Computed values

* Cu2SnSb (P-6m2), on the lattice of Ni2SnSb: TPSS calculated band gap 0.00 eV
* orthorhombic LiCuZnHfS<sub>4</sub> (P222, no. 16): r²SCAN0 calculated band gap 3.44 eV
* rhombohedral GaS (R-3m, no. 166), 4 GPa: HSE06+D3 calculated band gap 2.01 eV [experimental value: GaS (3-layer polytype, R-3m): band gap 2.55 eV (film, room-temperature photoluminescence)]
* C6H14N4O4Te2 (P-1), at 1 GPa: DD-RSH-CAM calculated band gap 3.79 eV
* trigonal Ni<sub>2</sub>CuIn<sub>2</sub> (P3m1, no. 156), in the unit cell of Ni<sub>2</sub>AgIn<sub>2</sub>: LDA calculated band gap 0.00 eV
* tetragonal NaErO<sub>2</sub> (I4<sub>1</sub>/amd, no. 141): PBEsol calculated band gap 0.00 eV
* ZrTiSSe3 (Pm), +0.5% uniaxial strain along [001]: HSE12s calculated band gap 0.56 eV
* CdIn2SiO6 (R3), +4.5% uniaxial strain along [0001]: r²SCAN0 calculated band gap 3.92 eV
* monoclinic SrO<sub>2</sub> (C2/c, no. 15): M06-SX calculated band gap 5.57 eV
* tetragonal Ti<sub>2</sub>Rh (I4/mmm, no. 139), 7.5 GPa: HSE06 calculated band gap 0.00 eV [experimental value: Ti2Rh (phase not stated) at ambient pressure: band gap 0 eV (a metal, no gap)]
* Cd5Hg3Se6Te2 (R3m), +0.75% uniaxial strain along [1-100]: HISS calculated band gap 0.52 eV
* trigonal Ti<sub>6</sub>In<sub>2</sub>N (P-3m1, no. 164): HSE03 calculated band gap 0.00 eV